Computed values

Within DFT-r2SCAN, Ni3Au3Sn2 in R-3m (+3% biaxial strain in the (10-10) plane) is found to have a c-axis length of 24.87 Å, a ρ_calc of 12.60 g cm⁻³, an average distance from each atom to its closest neighbor of 2.587 Å, a minimum first-shell distance around Sn of 2.474 Å, a first-shell Sn bond distance (max.) of 2.994 Å and a strain component in the direction normal to (10-10) of -3.844 %.
the bismuth cobalt sulfide BiCoS3 in P4mm, no. 99 (-1% uniaxial strain along [001]) was studied in DFT-PBEsol (remark: doubtful), where its c-axis length equals 5.819 Å.
rutile TiO2 in P4_2/mnm, no. 136 (-1.5% biaxial strain in the (100) plane) was studied in DFT-PBE, where its c-axis length equals 2.919 Å, its ρ_calc equals 4.201 g cm⁻³, its average distance from each atom to its closest neighbor equals 1.945 Å, its minimum first-shell distance around O equals 1.945 Å, its first-shell O bond distance (max.) equals 2.005 Å and its strain component in the direction normal to (100) equals 1.835 %. When unstrained TiO2 (rutile, P42/mnm) is measured, a = 4.594, c = 2.962 Å and the density is 4260 kg/m³, or 4.26 g/cm³ (298 K).
Sn3PO4F3 in R3, no. 146 (+0.8% uniaxial strain along [1-100]) was studied in DFT-PBE, where its c-axis length equals 4.718 Å, its ρ_calc equals 4.052 g cm⁻³, its average distance from each atom to its closest neighbor equals 1.865 Å, its minimum first-shell distance around F equals 2.120 Å, its first-shell F bond distance (max.) equals 2.333 Å and its average transverse strain equals -0.127 %. Experimentally, unstrained Sn3PO4F3 (R3) has a = 11.854, c = 4.627 Å (single crystal, 295 K, single-crystal X-ray diffraction).
Within DFT-PBEsol, TaNbC2 in P-6 (-3% biaxial strain in the (10-10) plane) is found to have a c-axis length of 5.826 Å, a ρ_calc of 10.53 g cm⁻³, an average distance from each atom to its closest neighbor of 2.133 Å, a minimum first-shell distance around Nb of 2.164 Å, a first-shell Nb bond distance (max.) of 2.197 Å and a strain component in the direction normal to (10-10) of 4.583 %.
the mercury barium cobalt oxide HgBa2CoO4 in P4/mmm, no. 123 (+0.75% uniaxial strain along [100]) was studied in DFT-PBEsol, where its c-axis length equals 9.897 Å, its ρ_calc equals 7.093 g cm⁻³, its average distance from each atom to its closest neighbor equals 2.147 Å, its minimum first-shell distance around Co equals 1.872 Å, its first-shell Co bond distance (max.) equals 1.890 Å and its average transverse strain equals -0.204 %.
Within DFT-PBEsol, the nickel indium arsenide Ni6InAs in P4/mmm, no. 123 (+2.4% biaxial strain in the (100) plane) is found to have a c-axis length of 7.371 Å, a ρ_calc of 9.411 g cm⁻³, an average distance from each atom to its closest neighbor of 2.486 Å, a minimum first-shell distance around In of 2.549 Å, a first-shell In bond distance (max.) of 2.670 Å and a strain component in the direction normal to (100) of -2.991 %.
Ba2PCl in R-3m, no. 166 (+0.8% uniaxial strain along [11-20]) was studied in DFT-PBEsol, where its c-axis length equals 22.25 Å, its ρ_calc equals 4.162 g cm⁻³, its average distance from each atom to its closest neighbor equals 3.186 Å, its minimum first-shell distance around Ba equals 3.136 Å, its first-shell Ba bond distance (max.) equals 3.350 Å and its average transverse strain equals -0.255 %. In the lab, unstrained Ba2PCl (anti-α-NaFeO2 type, R-3m) shows a = 4.63, c = 22.71 Å and a density of 4.01 g/cm³.
Within DFT-PBEsol, CeCu2SiGe in I4mm, no. 107 (+0.8% biaxial strain in the (100) plane) is found to have a c-axis length of 9.917 Å, a ρ_calc of 7.422 g cm⁻³, an average distance from each atom to its closest neighbor of 2.524 Å, a minimum first-shell distance around Cu of 2.357 Å, a first-shell Cu bond distance (max.) of 2.445 Å and a strain component in the direction normal to (100) of -0.509 %.
ScCu2PS2 in I4/mmm (-1% uniaxial strain along [100]) was studied in DFT-PBEsol, where its c-axis length equals 15.84 Å, its ρ_calc equals 4.187 g cm⁻³, its average distance from each atom to its closest neighbor equals 2.387 Å, its minimum first-shell distance around S equals 2.287 Å and its first-shell S bond distance (max.) equals 2.584 Å.
Sn2GeSeTe2 in P-3m1, no. 164 (-0.5% biaxial strain in the (10-10) plane) was studied in DFT-PBE, where its c-axis length equals 10.60 Å, its ρ_calc equals 6.178 g cm⁻³, its average distance from each atom to its closest neighbor equals 3.018 Å, its minimum first-shell distance around Sn equals 3.025 Å, its first-shell Sn bond distance (max.) equals 3.167 Å and its strain component in the direction normal to (10-10) equals 0.381 %.
Within DFT-PBEsol, the copper indium aluminum oxide Cu2InAlO4 in P-3m1, no. 164 (-1% biaxial strain in the (10-10) plane) is found to have a c-axis length of 11.39 Å, a ρ_calc of 5.948 g cm⁻³, an average distance from each atom to its closest neighbor of 1.875 Å, a minimum first-shell distance around Al of 1.971 Å, a first-shell Al bond distance (max.) of 2.006 Å and a strain component in the direction normal to (10-10) of 1.039 %.